DFT results

Rb₃SbSeTe₃ (R3m, #160); r²SCAN; calculated band-gap energy 1.0 eV
ordered SnSe₀.₅Te₀.₅ (Pmn2₁, #31); r²SCANh; calculated band-gap energy 1.0 eV
GeBr4 (I-42m); RS-DDH; calculated band-gap energy 6.0 eV
OsSc₂LiO₆ (P2₁/c, #14); HSE06; calculated band-gap energy 1.9 eV
tantalum arsenide (Fm-3m, #225); HISS; calculated band-gap energy 0.0 eV
YHI₂ (P6₃/mmc, #194); HSE06+D3(BJ); calculated band-gap energy 3.6 eV
ordered PbS₀.₅Se₀.₅ (I4₁/amd, #141); LDA; calculated band-gap energy 0.4 eV; vs lab value: PbS0.5Se0.5 (alloy, Fm-3m): band gap 0.33 eV (300 K)
Cu₃AgRu₂ (Amm2, #38), +3% uniaxial strain along [001], other dimensions held; HSE06; calculated band-gap energy 0.0 eV
Pd₄BaO₈ (R-3m, #166); HISS+SOC (remark: doubtful); calculated band-gap energy 0.6 eV
Mg₂K₃F₇ (I4/mmm, #139), -1% biaxial strain in the (001) plane; LDA; calculated band-gap energy 6.6 eV
ordered In₀.₇₅Ga₀.₁₂₅Al₀.₁₂₅N (P3m1, #156), +2.4% biaxial strain in the (0001) plane; PBEsol+D3(BJ); calculated band-gap energy 0.3 eV
ordered ZrSnS₂.₅Se₁.₅ (P3m1, #156); r²SCAN+D3(BJ); calculated band-gap energy 0.8 eV